DFT results

According to r²SCAN, an YSc2O4(130) slab in No. 63 has a work function of 2.6 eV.

At the r²SCAN level, a GaZr4P2Te4(001) slab in No. 10 shows a work function of 5.3 eV.

At the HSE06 level, NaScS2 in No. 166 shows a calculated band gap of 2.7 eV.

According to r²SCAN, ordered Li2SrGe0.8Si0.2O4 in No. 5 has a volume of 12 Å³ per atom.

According to r²SCAN, RbZn3GaS5 in C2 has a volume of 22 Å³ per atom.

At the r²SCAN level, a Ca2GeO4(011) slab in No. 55 shows a surface energy of 0.9 J/m².

According to r²SCAN, a Hf10Ge7(0001) slab in No. 162 has a work function of 3.4 eV.

At the r²SCAN+D4 level, the (0001) surface of Ge5As2Te8 in P-3m1 shows an ionization potential of 4.4 eV.

According to r²SCAN, TiMoGa6 in No. 63 has an energy of formation of -0.2 eV per atom.

According to r²SCAN, CaNi4Zn9 in No. 140 has a density of 7.20 g/cm³, an energy above competing phases of 51 meV/atom, a cohesive energy of 2.65 eV/atom and a states at Fermi level of 0.54 per eV per atom.

At the HSE06+D3 level, Mg3Sc2Al8Te8S10 in No. 164 shows a calculated band gap of 2.6 eV.

At the r²SCAN level, YTiNi2 in No. 38 (spin-unpolarized) shows a volume of 17 Å³ per atom.

At the r²SCAN level, Sr2FeTiO6 in No. 87 shows a largest atomic moment of 3.03 μB, a magnetisation of 0.00 T and a lead of parallel spins over the best other order of -16 meV per magnetic atom.

At the r²SCAN+U level, MnTi2O6 in No. 58 shows a net moment of 0.0 μB per atom.

At the r²SCAN level, a SnIr2TeS2(001) slab in No. 4 shows an adsorption energy of whole CH4 in r2SCAN of -0.10 eV.

According to r²SCAN, a fluorite-type HgF2(111) slab has an adsorption energy of CO by the try's functional of -0.29 eV and a length of the adsorbed CO's bond of 1.121 Å.

According to PBEsol, the (001) surface of Pt2PbSb in Pmmn has a work function of 4.1 eV.

At the r²SCAN+rVV10 level, W(NH3)O3 in No. 1 shows a density of 5.48 g/cm³ and a cohesive energy of 4.99 eV/atom.

According to HSE06+D3, Mn16O48AtCl15 in No. 6 has a volume of 18 Å³ per atom.

According to r²SCAN, SrIn2Pb4 in No. 2 has a shear modulus of 10 GPa and a Young's modulus of 28 GPa.

At the r²SCAN level, CsPt4 in No. 194 shows a volume of 31 Å³ per atom.

At the HSE06 level, Ag2Au4Ga3Al3O12 in P2/m shows an energy of formation of -1.6 eV per atom.

According to r²SCAN, a SrLaNiSn(101) slab in No. 62 (remark: on (101), next to La, Sn and Sr) has an energy of N2's fragments side by side in r2SCAN of -4.15 eV.

According to r²SCAN+U, γ-Ni2SiO4 has a largest atomic moment of 1.70 μB, a magnetisation of 0.00 T and a lead of parallel spins over the best other order of -2 meV per magnetic atom. When Ni2SiO4 (Pnma) is measured, the ordered moment is 2.08 μB (for Ni, 2 K, neutron powder diffraction).